First-principles data

- Zr₃Pd₄Bi₂Sb₂ [I4̄2m, no. 121]: r2SCAN effective mass of electrons 0.36 m0
- Tl₂HgPuCl₆ [R3, no. 146]: HSE06 calculated direct gap Eg^dir 1.70 eV
- Ba₂NiCuAs₂ [P6̄m2, no. 187]: r2SCAN interband imaginary permittivity ε″ at 0.5 eV 15, interband imaginary permittivity ε″ at 0.75 eV 29, interband imaginary permittivity ε″ at 1 eV 4.5, interband imaginary permittivity ε″ at 1.25 eV 5.1, interband imaginary permittivity ε″ at 1.5 eV 7.5, interband imaginary permittivity ε″ at 2 eV 7.9
- disodium selenate [Cmcm, no. 63]: r2SCAN mean atomic volume 14 Å³ per atom [lab value: Na2SeO4 (Fddd): volume = 13.94 Å³/atom (diffraction)]
- Ca₂Ir₃O₈ [C2/m, no. 12]: HSE06 calculated band gap 1.4 eV
- Y₂ZnRhO₆ [P2₁/c, no. 14]: HSE06 calculated band gap 1.6 eV
- TaSeS [P3̄m1, no. 164]: r2SCAN+rVV10 Re εr at 633 nm wavelength 9.4, Im(ε) at 633 nm 4.7
- PuMoO6 [P21/c]: r2SCAN+U calculated band gap 2.0 eV
- Sr6ZnRu2O12 [C2/m]: r2SCAN shifted to the HSE06 gap RI (long-wavelength limit) 2.28, electronic contribution to the dielectric constant 5.19, refractive index at 589 nm 2.51, optical anisotropy Δn in the long-wavelength limit 0.138, Δn at 589 nm 0.263, optical absorption edge at 1 μm⁻¹ (direct transitions only) 2.62 eV
- ScCu₂P₂ [P3̄m1, no. 164]: r2SCAN ρλ along the worst axis 12.5 ×10⁻¹⁶ Ω m²
- TaMnAl₂ [P4mm, no. 99]: r2SCAN n(Ta 5d) per atom summed over filled states 4.1, EF-referenced center of mass of the occupied Ta 5d partial DOS -2.39 eV, n(Mn 3d) per atom summed over filled states 6.0, EF-referenced center of mass of the occupied Mn 3d partial DOS -1.55 eV, n(Al 3p) per atom summed over filled states 2.2, EF-referenced center of mass of the occupied Al 3p partial DOS -3.80 eV
- SrZrSi3O9 [P-6c2]: r2SCAN ∂Eg/∂p 32.0 meV/GPa, calculated bandgap volume deformation potential αV -3.55 eV, calculated direct-gap volume deformation potential aV -3.26 eV, bulk modulus (K) 111 GPa
- ZrIrGa₄ [Cmcm, no. 63]: r2SCAN enthalpy of formation -0.5 eV/atom
- Nb₂V₄C₃P₃ [C2/c, no. 15]: r2SCAN Re εr at 633 nm wavelength 2.3, Im(ε) at 633 nm 21
- TmRh₂Ge₂ [I4/mmm, no. 139]: r2SCAN n(Ge 4p) per atom summed over filled states 2.8, EF-referenced center of mass of the occupied Ge 4p partial DOS -4.14 eV
- Ba₂PdBi₅ [I4mm, no. 107]: r2SCAN+rVV10 D(EF) 0.40 per eV per atom